Calculated properties

CsSn intermetallic (P-43n) was studied in r2SCAN meta-GGA, where its electron DOS mass mde equals 4.5 m_0, its electron effective density of states (Nc) at room temperature equals 2.4e+20 cm⁻³, its CB1–CB2 separation equals 0.00 eV, its effective mass of holes equals 4.0 m_0, its hole density-of-states effective mass equals 8.1 m_0 and its valence band effective density of states Nv at room temperature equals 5.8e+20 cm⁻³. Sr3(AsO4)2 (R-3m) was studied in r2SCAN meta-GGA, where its electron DOS mass mde equals 0.43 m_0, its electron effective density of states (Nc) at room temperature equals 7e+18 cm⁻³, its CB1–CB2 separation equals 1.10 eV, its effective mass of holes equals 3.5 m_0, its hole density-of-states effective mass equals 6.1 m_0 and its valence band effective density of states Nv at room temperature equals 3.8e+20 cm⁻³. Within r2SCAN meta-GGA, the potassium lithium protactinium sulfide KLiPa2S5 (I4/mcm) is found to have an electron DOS mass mde of 9.4 m_0, an electron effective density of states (Nc) at room temperature of 7.2e+20 cm⁻³, an energy of the next same-spin conduction band above the lowest conduction band of 0.00 eV, a separation between Ec↑ and Ec↓ of 0.03 eV, an effective mass of holes of 4.4 m_0 and a hole density-of-states effective mass of 2.8 m_0. Within r2SCAN meta-GGA, RbMgBO3 (P213) is found to have an electron DOS mass mde of 0.51 m_0, an electron effective density of states (Nc) at room temperature of 9.1e+18 cm⁻³, a CB1–CB2 separation of 1.62 eV, an effective mass of holes of 6.1 m_0, a hole density-of-states effective mass of 20 m_0 and a valence band effective density of states Nv at room temperature of 2.2e+21 cm⁻³. Within r2SCAN+rVV10, C5H5AgClN5O4 (P-1) is found to have an electron DOS mass mde of 9.3 m_0, an electron effective density of states (Nc) at room temperature of 7.2e+20 cm⁻³, a CB1–CB2 separation of 0.00 eV, an effective mass of holes of 11 m_0, a hole density-of-states effective mass of 8.9 m_0 and a valence band effective density of states Nv at room temperature of 6.7e+20 cm⁻³. Within r2SCAN+rVV10, 2H-tungsten disulfide (P63/mmc) is found to have an electron DOS mass mde of 2.2 m_0, an electron effective density of states (Nc) at room temperature of 8.4e+19 cm⁻³, a CB1–CB2 separation of 0.00 eV, an effective mass of holes of 0.70 m_0, a hole density-of-states effective mass of 0.70 m_0 and a valence band effective density of states Nv at room temperature of 1.5e+19 cm⁻³. In experiments on WS2 (single layer, P63/mmc), the hole mass is 0.4 m_e (monolayer, film, 110 K, ARPES). the bismuth magnesium sulfide Bi2MgS4 (Fd-3m) was studied in r2SCAN+rVV10, where its electron DOS mass mde equals 0.39 m_0, its electron effective density of states (Nc) at room temperature equals 6.1e+18 cm⁻³, its CB1–CB2 separation equals 0.13 eV, its effective mass of holes equals 0.90 m_0, its hole density-of-states effective mass equals 4.0 m_0 and its valence band effective density of states Nv at room temperature equals 2e+20 cm⁻³. Within r2SCAN+rVV10, the sodium indium thorium bromide NaInThBr6 (P-31c) is found to have an electron DOS mass mde of 32 m_0, an electron effective density of states (Nc) at room temperature of 4.5e+21 cm⁻³, a CB1–CB2 separation of 0.00 eV, an effective mass of holes of 0.80 m_0, a hole density-of-states effective mass of 0.76 m_0 and a valence band effective density of states Nv at room temperature of 1.7e+19 cm⁻³.